| compound | case | measured | method | result |
|---|---|---|---|---|
| calcium-ferrite-type CaCo2O4 | - | a = 8.789, b = 2.901, c = 10.282 Å (powder X-ray diffraction, on the paper's own axes) | LDA | a-axis length 8.567 Å; b lattice parameter 2.872 Å; c lattice constant 10.06 Å; mass density 5.955 g/cm^3; mean distance to the closest neighbouring atom 1.942 Å; closest interatomic contact involving cobalt 1.868 Å |
| 2H delafossite copper gallium oxide | (11-20) plane strained biaxially by +1% | unstrained CuGaO2 (R-3m): density 6.034 g/cm³ (X-ray) | LDA | a-axis length 2.959 Å; c lattice constant 11.43 Å; mass density 6.390 g/cm^3; mean distance to the closest neighbouring atom 1.874 Å; min. Ga–1NN distance 1.976 Å; maximum first-shell bond length around gallium 1.994 Å |